AlSiCN [P3m1] / r2SCAN, harmonic / softest optical mode frequency at the Γ point (r2SCAN, negative for an unstable mode): 258 cm-1 / ω_max(Γ) (r2SCAN, no LO-TO splitting): 801 cm-1 / softest cell-doubling zone-boundary phonon in r2SCAN (imaginary frequencies given as negative): 159 cm-1 / largest imaginary phonon frequency (r2SCAN, given as negative, 0 if none): 0 cm-1 / maximum phonon frequency (r2SCAN): 981 cm-1 / ⟨ω_ph⟩ (r2SCAN): 565 cm-1
Ag₂F₅ [P-1] / harmonic phonons (r2SCAN, with PBEsol+U's Born charges) / softest optical mode frequency at the Γ point (r2SCAN, negative for an unstable mode): 30 cm-1 / ω_max(Γ) (r2SCAN, no LO-TO splitting): 578 cm-1 / softest cell-doubling zone-boundary phonon in r2SCAN (imaginary frequencies given as negative): 14 cm-1 / largest imaginary phonon frequency (r2SCAN, given as negative, 0 if none): 0 cm-1 / maximum phonon frequency (r2SCAN): 601 cm-1 / ⟨ω_ph⟩ (r2SCAN): 244 cm-1
Fe₃Co₄Si [I4/mmm] / r2SCAN, harmonic / softest optical mode frequency at the Γ point (r2SCAN, negative for an unstable mode): 204 cm-1 / ω_max(Γ) (r2SCAN, no LO-TO splitting): 339 cm-1 / softest cell-doubling zone-boundary phonon in r2SCAN (imaginary frequencies given as negative): 120 cm-1 / largest imaginary phonon frequency (r2SCAN, given as negative, 0 if none): 0 cm-1 / maximum phonon frequency (r2SCAN): 344 cm-1 / ⟨ω_ph⟩ (r2SCAN): 243 cm-1
Mg₂GeO₄ [P-3m1] / r2SCAN, harmonic / softest optical mode frequency at the Γ point (r2SCAN, negative for an unstable mode): 130 cm-1 / ω_max(Γ) (r2SCAN, no LO-TO splitting): 802 cm-1 / softest cell-doubling zone-boundary phonon in r2SCAN (imaginary frequencies given as negative): 84 cm-1 / largest imaginary phonon frequency (r2SCAN, given as negative, 0 if none): 0 cm-1 / maximum phonon frequency (r2SCAN): 881 cm-1 / ⟨ω_ph⟩ (r2SCAN): 406 cm-1 [expt.: Mg2GeO4 (Fd-3m): highest zone-centre phonon = 777 cm⁻¹ (powder, Raman)]
Hf₃ZnO [Cmcm] / r2SCAN, harmonic / softest optical mode frequency at the Γ point (r2SCAN, negative for an unstable mode): 80 cm-1 / ω_max(Γ) (r2SCAN, no LO-TO splitting): 433 cm-1 / softest cell-doubling zone-boundary phonon in r2SCAN (imaginary frequencies given as negative): 44 cm-1 / largest imaginary phonon frequency (r2SCAN, given as negative, 0 if none): 0 cm-1 / maximum phonon frequency (r2SCAN): 433 cm-1 / ⟨ω_ph⟩ (r2SCAN): 186 cm-1
Li₅Zr₃S₈ [R-3m] / r2SCAN, harmonic / softest optical mode frequency at the Γ point (r2SCAN, negative for an unstable mode): 85 cm-1 / ω_max(Γ) (r2SCAN, no LO-TO splitting): 356 cm-1 / softest cell-doubling zone-boundary phonon in r2SCAN (imaginary frequencies given as negative): 53 cm-1 / largest imaginary phonon frequency (r2SCAN, given as negative, 0 if none): 0 cm-1 / maximum phonon frequency (r2SCAN): 376 cm-1 / ⟨ω_ph⟩ (r2SCAN): 216 cm-1
Ti₅Rh [Cmcm] / r2SCAN, harmonic / softest optical mode frequency at the Γ point (r2SCAN, negative for an unstable mode): 72 cm-1 / ω_max(Γ) (r2SCAN, no LO-TO splitting): 354 cm-1 / softest cell-doubling zone-boundary phonon in r2SCAN (imaginary frequencies given as negative): 23 cm-1 / largest imaginary phonon frequency (r2SCAN, given as negative, 0 if none): 0 cm-1 / maximum phonon frequency (r2SCAN): 354 cm-1 / ⟨ω_ph⟩ (r2SCAN): 179 cm-1
Ti₂MoTl [P4/mmm] / r2SCAN, harmonic / softest optical mode frequency at the Γ point (r2SCAN, negative for an unstable mode): 105 cm-1 / ω_max(Γ) (r2SCAN, no LO-TO splitting): 295 cm-1 / softest cell-doubling zone-boundary phonon in r2SCAN (imaginary frequencies given as negative): 46 cm-1 / largest imaginary phonon frequency (r2SCAN, given as negative, 0 if none): 0 cm-1 / maximum phonon frequency (r2SCAN): 301 cm-1 / ⟨ω_ph⟩ (r2SCAN): 173 cm-1
La₃PI₃ [I4₁32] / r2SCAN+rVV10, harmonic / softest optical mode frequency at the Γ point (r2SCAN, negative for an unstable mode): 40 cm-1 / ω_max(Γ) (r2SCAN, no LO-TO splitting): 286 cm-1 / softest cell-doubling zone-boundary phonon in r2SCAN (imaginary frequencies given as negative): 34 cm-1 / largest imaginary phonon frequency (r2SCAN, given as negative, 0 if none): 0 cm-1 / maximum phonon frequency (r2SCAN): 287 cm-1 / ⟨ω_ph⟩ (r2SCAN): 117 cm-1
Zr₅Pt₃ [P6₃/mcm] / r2SCAN, harmonic / softest optical mode frequency at the Γ point (r2SCAN, negative for an unstable mode): 13 cm-1 / ω_max(Γ) (r2SCAN, no LO-TO splitting): 264 cm-1 / softest cell-doubling zone-boundary phonon in r2SCAN (imaginary frequencies given as negative): 25 cm-1 / largest imaginary phonon frequency (r2SCAN, given as negative, 0 if none): 0 cm-1 / maximum phonon frequency (r2SCAN): 264 cm-1 / ⟨ω_ph⟩ (r2SCAN): 118 cm-1
Mg3N2 [Ia-3] / r2SCAN, harmonic / softest optical mode frequency at the Γ point (r2SCAN, negative for an unstable mode): 208 cm-1 / ω_max(Γ) (r2SCAN, no LO-TO splitting): 626 cm-1 / softest cell-doubling zone-boundary phonon in r2SCAN (imaginary frequencies given as negative): 122 cm-1 / largest imaginary phonon frequency (r2SCAN, given as negative, 0 if none): 0 cm-1 / maximum phonon frequency (r2SCAN): 678 cm-1 / ⟨ω_ph⟩ (r2SCAN): 393 cm-1
Nb2TcOs [Fm-3m] / r2SCAN, harmonic / softest optical mode frequency at the Γ point (r2SCAN, negative for an unstable mode): 155 cm-1 / ω_max(Γ) (r2SCAN, no LO-TO splitting): 198 cm-1 / softest cell-doubling zone-boundary phonon in r2SCAN (imaginary frequencies given as negative): 98 cm-1 / largest imaginary phonon frequency (r2SCAN, given as negative, 0 if none): 0 cm-1 / maximum phonon frequency (r2SCAN): 249 cm-1 / ⟨ω_ph⟩ (r2SCAN): 166 cm-1